Simulation summary

Crystal  Space group  System  Functional  Remark  Result  experimental value
MnFeCo2  Cmm2  -  GGA-PBE  -  a-axis lattice constant 2.791 Å; lattice parameter b 4.041 Å; c lattice constant 16.05 Å; volumetric mass density 8.388 g/cc; nearest-neighbor distance averaged over all atoms 2.441 Å  -
ordered GaP0.5Sb0.5  P-4m2, no. 115  -  PBE+D3(BJ)  -  mean atomic volume 24.5 Å^3/atom  -
ZnTiCSe  R3m, no. 160  -  GGA-PBE  -  mean atomic volume 18.1 Å^3/atom  -
hexagonal BN  -  -  DFT-LDA  doubtful: it includes the strain energy of another functional's geometry  E_form -1.73 eV per atom  formation enthalpy -254.4 kJ/mol (hexagonal, 298 K)
alpha-Ti  P63/mmc  -1.6% biaxial strain in the (10-10) plane  DFT-LDA  -  density of states within about 0.2 eV of the Fermi energy 1.089 states/eV per atom; mean Fermi speed 2.556 10⁵ m/s; E(ε) − E(0) 6.240 meV per atom; average in-plane normal stress (+ tensile, − compressive) -2.876 GPa  -
Al2NP  P3m1, no. 156  -2% biaxial strain in the (0001) plane  GGA-PBEsol  -  a-axis lattice constant 3.390 Å; c lattice constant 5.838 Å; volumetric mass density 2.827 g/cc; nearest-neighbor distance averaged over all atoms 2.014 Å; minimum first-shell distance around P 2.237 Å; distance from phosphorus to the furthest atom in its first coordination sphere 2.360 Å  -
RbH2PO4  P21/m  -  MACE-MPA-0 (machine-learned potential)  -  mean atomic volume 14.2 Å^3/atom  volume 13.58 Å³/atom (diffraction)
LaYO3  P3m1, no. 156  +0.75% uniaxial strain along [0001]  GGA-PBE  -  calculated E_g 4.05 eV  -
GeHf5N8  I-4, no. 82  -  GGA-PBE  -  hole conductivity effective mass (directional harmonic mean) 1.631 mₑ  -
TiYAl2O6  R32, no. 155  -  MACE-MPA-0 (machine-learned potential)  -  mean atomic volume 9.9 Å^3/atom  -
AlB3N4  Pmm2  at 2 GPa  TPSS  -  calculated lowest direct band-gap energy E_dir 2.815 eV  -
C40 NbSi2  -  -  GGA-PBE  -  volumetric mass density 5.598 g/cc; nearest-neighbor distance averaged over all atoms 2.589 Å; a-axis lattice constant 4.813 Å; c lattice constant 6.611 Å; Nb-site bond length averaged over the 10 nearest neighbours 2.717 Å  density 5.66 g/cm³ (C40), a = 4.797, c = 6.592 Å (CrSi2 type)
Sr2ZrSnO6  P4/mcc, no. 124  -  GGA-PBE  doubtful  hole conductivity effective mass (directional harmonic mean) 2.337 mₑ  -
BiSbO4  P21/c  -  PBE+D4  without LO-TO splitting  highest optical phonon frequency at Γ 705 cm⁻¹  BiSbO4 (C2/c): highest zone-centre phonon 783 cm⁻¹ (powder, Raman)
GaP  -  +2% biaxial strain in the (110) plane, other dimensions held  PET-OMAD-S (machine-learned potential)  -  E(ε) − E(0) 9.253 meV per atom; average in-plane normal stress (+ tensile, − compressive) 3.532 GPa  -
Ta2Nb5C7  C2/m, no. 12  -  GGA-PBEsol  -  E_form -0.65 eV per atom  -
NbTiSi4  C2/m, no. 12  -0.75% biaxial strain in the (001) plane  GGA-PBE  -  density of states within about 0.4 eV of the Fermi energy 0.397 states/eV per atom  -
YAl5N6  C2/m, no. 12  -  rev-vdW-DF2  -  conduction-band effective mass 0.38 mₑ  -
ordered Mo0.5W0.5S2  -  two-dimensional crystal  GGA-PBE  -  nearest-neighbor distance averaged over all atoms 2.414 Å; thickness between the outermost atoms 3.133 Å; a-axis lattice constant 3.186 Å; lattice parameter b 5.519 Å; W-site bond length averaged over the 6 nearest neighbours 2.415 Å  -
ordered Ta0.5Nb0.5N  P-6m2, no. 187  +1.5% uniaxial strain along [11-20]  GGA-PBEsol  -  mean atomic volume 10.7 Å^3/atom  -
TiO2  P42/mnm  on the lattice of SnO2  GGA-PBE  -  calculated lowest direct band-gap energy E_dir 1.568 eV  unstrained TiO2 (rutile, P42/mnm): smallest direct gap 3.2 eV
ordered Hf0.5Zr0.5S2  P-4m2, no. 115  -  GW (G0W0@PBE)  -  calculated lowest direct band-gap energy E_dir 1.628 eV  -
Ge2Ga2Te5  P-3m1, no. 164  -2.4% biaxial strain in the (0001) plane  rVV10  doubtful  E(ε) − E(0) 8.167 meV per atom  -
InGa5Te6  -  two-dimensional crystal, +1.2% biaxial strain in its plane  PBE0@PBE  -  calculated E_g 2.70 eV  -
ordered Hg0.5Zn0.5S  P3m1, no. 156  at 2 GPa  r²SCAN  -  a-axis lattice constant 3.926 Å; c lattice constant 19.75 Å; volumetric mass density 6.237 g/cc; nearest-neighbor distance averaged over all atoms 2.374 Å; minimum first-shell distance around Zn 2.294 Å; distance from zinc to the furthest atom in its first coordination sphere 2.374 Å  -
10H-SiC  P3m1  -2.4% uniaxial strain along [0001]  GFN1-xTB (tight binding)  -  E(ε) − E(0) 8.905 meV per atom; axial stress under uniaxial loading (tensile positive) -10.57 GPa  -
PdAuSn2  P-3m1, no. 164  +1.5% uniaxial strain along [0001]  GGA-PBE  -  density of states within about 0.2 eV of the Fermi energy 0.375 states/eV per atom; mean Fermi speed 8.924 10⁵ m/s; E(ε) − E(0) 1.570 meV per atom; axial stress under uniaxial loading (tensile positive) 1.293 GPa  -
NbRu2Mn  Fm-3m, no. 225  -  PW91  -  E_form -0.16 eV per atom  -
Se  Pmma, no. 51  +0.75% biaxial strain in the (010) plane  GGA-PBEsol  -  a-axis lattice constant 7.947 Å; lattice parameter b 2.763 Å; c lattice constant 4.069 Å; volumetric mass density 5.870 g/cc; nearest-neighbor distance averaged over all atoms 2.650 Å; minimum first-shell distance around Se 2.650 Å  unstrained Se (phase not stated): density 4.79 g/cm³ (at STP)
LiIrAl2  Fm-3m, no. 225  -  optB88-vdW  -  mean atomic volume 13.8 Å^3/atom  volume 13.54 Å³/atom (diffraction)
HfFeCoNi  P4mm, no. 99  -  MACE-MPA-0 (machine-learned potential)  -  Voigt–Reuss–Hill shear modulus 44.60 GPa; Young's modulus (Voigt–Reuss–Hill average) 121.7 GPa; ν_H 0.365  -
ordered InSe0.5S0.5  R3m, no. 160  -  SevenNet-l3i5+D3(BJ) (machine-learned potential)  -  E_form -0.54 eV per atom  -